First-principles data

1. hexagonal Pd2Si: r2SCAN, from the optical spectrum plasma energy of the free electrons 4.51 eV; vs expt.: plasma energy 2.8 eV (Drude fit to optical constants)
2. LiCaCd [Imm2]: r2SCAN, from the optical spectrum plasma energy of the free electrons 4.68 eV
3. Sn12As2P7 [P3m1]: r2SCAN, from the optical spectrum plasma energy of the free electrons 3.75 eV
4. Ca2TlIn3 [P3m1]: r2SCAN, from the optical spectrum plasma energy of the free electrons 2.06 eV
5. Zr2Bi [I4/mmm]: r2SCAN+rVV10, from the optical spectrum plasma energy of the free electrons 3.66 eV
6. BaTaO3 [Pm-3m], wavelength: 496, thickness: 200: r2SCAN, from the optical spectrum plasma energy of the free electrons 4.84 eV
7. SrLa2Cd2H2 [I4/mmm], wavelength: 633, thickness: 10: r2SCAN, from the optical spectrum plasma energy of the free electrons 4.13 eV
8. PdInSb [I4/mmm]: r2SCAN, from the optical spectrum plasma energy of the free electrons 5.72 eV
9. YGa [Cmcm]: r2SCAN, from the optical spectrum plasma energy of the free electrons 3.23 eV
10. SrMg3Hg [P4/nmm], wavelength: 300, thickness: 10: PBEsol, from the optical spectrum plasma energy of the free electrons 4.75 eV
11. Hf4CN3 [Pm-3m]: r2SCAN, from the optical spectrum plasma energy of the free electrons 7.54 eV
12. In2SbTe [P4/mmm]: r2SCAN+rVV10, from the optical spectrum plasma energy of the free electrons 6.02 eV
13. half-Heusler MgCuSb [F-43m], wavelength: 250, thickness: 10: PBEsol, from the optical spectrum plasma energy of the free electrons 2.90 eV
14. NaLi3Au2In2 [P-4m2]: r2SCAN, from the optical spectrum plasma energy of the free electrons 6.73 eV
15. AcBiTe [I4/mmm]: r2SCAN, from the optical spectrum plasma energy of the free electrons 4.22 eV
16. Ni4Zn3Ge [Im-3m]: r2SCAN, from the optical spectrum plasma energy of the free electrons 5.53 eV
17. ScNb3S8 [P-3m1]: r2SCAN, from the optical spectrum plasma energy of the free electrons 3.06 eV
18. ThRe2SiC [Cmcm]: r2SCAN, from the optical spectrum plasma energy of the free electrons 3.05 eV
19. Na6SeI [Amm2]: r2SCAN+rVV10, from the optical spectrum plasma energy of the free electrons 2.88 eV
20. Zr4CN3 [Pm-3m]: r2SCAN, from the optical spectrum plasma energy of the free electrons 7.06 eV
21. K2Hf3Se3S3 [Cm], wavelength: 633, thickness: 10: r2SCAN+rVV10, from the optical spectrum plasma energy of the free electrons 3.35 eV
22. SrLaSi3 [Cmcm]: r2SCAN, from the optical spectrum plasma energy of the free electrons 3.22 eV
23. Sc2Sn7 [I-4m2], wavelength: 633, thickness: 10: PBEsol, from the optical spectrum plasma energy of the free electrons 4.57 eV
24. BaPt2Al2 [P4/nmm]: r2SCAN, from the optical spectrum plasma energy of the free electrons 4.76 eV
25. YSeS [P4/nmm], wavelength: 633, thickness: 10: PBE, from the optical spectrum plasma energy of the free electrons 5.72 eV
26. Ac2GeTe7 [Cmm2]: r2SCAN+D4, from the optical spectrum plasma energy of the free electrons 4.86 eV
27. LiMgPtSb [F-43m]: r2SCAN, from the optical spectrum plasma energy of the free electrons 2.50 eV
28. Mg2PdGa [P63/mmc], wavelength: 633, thickness: 10: PBEsol, from the optical spectrum plasma energy of the free electrons 5.92 eV
29. antiperovskite Sc3SnC: r2SCAN, from the optical spectrum plasma energy of the free electrons 2.99 eV
30. PdPtAl4 [P4/mmm]: r2SCAN, from the optical spectrum plasma energy of the free electrons 8.04 eV
31. SrMgCd2 [Cmcm], wavelength: 300, thickness: 10: PBE, from the optical spectrum plasma energy of the free electrons 4.24 eV
32. La2CdH2 [I4/mmm], wavelength: 633, thickness: 10: r2SCAN, from the optical spectrum plasma energy of the free electrons 3.53 eV